DFT results

compound, symmetry, case, theory, remark, calculated bandgap energy [eV], experimental value
MgGa2PbN4, I-42m, -, DFT (PBEsol), -, 0.55, -
Ta₂RuNi, P4/mmm, -, DFT-LDA, -, 0.00, -
NiS2, Pnnm, on the lattice of NiSe2, DFT-LDA, -, 0.00, "unstrained NiS2 (pyrite, Pa-3): band gap 0.3 eV"
Be₂CdZn₂S₅, R3m, at 8 GPa, HSE06 hybrid DFT, -, 3.17, -
GeS₂, I-42d, (110) plane strained biaxially by +1.2%, HISS, -, 4.35, unstrained GeS2 (amorphous): optical gap 3.07 eV
VMo, Fd-3m, -, HSE03, -, 0.00, -
ZrSn₂SSe₅, P3m1, -, MS-PBEl, -, 0.82, -
MgRuGa, Pmmm, (100) plane strained biaxially by +2.4%, DFT (PBEsol), -, 0.00, -
Sb2AlP2As, P-3m1, -, TM, -, 0.00, -
MoP, Cmcm, -, DFT-LDA, -, 0.00, "MoP (P-6m2): band gap 0 eV (a metal, no gap)"
Ca3Ga2As4, C2/c, -, r2SCAN0, -, 2.12, -
Rh3AgGa2, P2/m, -, DFT (PBEsol), doubtful: it relaxed to a cell whose proportions differ from the given one's by over 8%, 0.00, -
stannite Cu₂ZnGeSe₄, -, (001) plane strained biaxially by -2%, HISS, -, 1.48, unstrained Cu2ZnGeSe4 (tetragonal): band gap 1.63 eV
GaAl2N3, I-4m2, +1.6% uniaxial strain along [100], r2SCAN meta-GGA, -, 3.69, "GaAl2N3 (alloy, P63mc): band gap 4.87 eV (film, optical transmittance and reflectance)"
Ga₅AlP₄As₂, P3m1, "under uniaxial strain of +2% in the [11-20] direction, other dimensions fixed", DFT (PBEsol), -, 0.38, -
W₂Se₃Te, P3m1, (0001) plane strained biaxially by -3%, HSE06 hybrid DFT, -, 1.44, -
Sc₂AlN₃, C2/m, -, evGW@r2SCAN, -, 1.67, -
LaRu₂Cu₂C, P4/mmm, -, DFT (PBEsol), -, 0.00, -
AgYGaSn, Pmmm, using the MgYGaSn cell parameters, HSE06 hybrid DFT, -, 0.00, -
MnFePt₂Ni₄, C222, -, TASK, -, 0.00, -
MgZnCd₂S₂Se₂, Pm, -, RS-DDH, -, 2.44, -
Al₂PSb, Pmc2₁, under uniaxial strain of +2.4% in the [001] direction, DFT (PBEsol), -, 0.78, -
BeSnPAs, I2₁2₁2₁, -, DFT-LDA, -, 0.68, -
Ga4NAs3, Pmm2, -, r2SCAN meta-GGA, -, 0.00, -
Lu4N2O3, C2/m, -, HSE06 hybrid DFT, -, 3.12, -
Sn₄O₅, I4/m, -, r2SCAN meta-GGA, -, 0.00, -
MgZnS₂, P3m1, -, MS1, -, 3.02, -
MgHgO₂, R-3m, -, DFT (PBEsol), -, 1.85, -
K₃TeF, Pm-3m, -, r2SCAN meta-GGA, -, 3.12, -
2H-WSe2, P63/mmc, -, HSE06+D3, -, 1.52, "band gap 1.2 eV (2H, bulk, indirect)"
Mg₃ZnAg₂, P4/mmm, -, HSE06 hybrid DFT, -, 0.00, -
LaAuOS, P4/nmm, -, evGW@r2SCAN, -, 1.40, -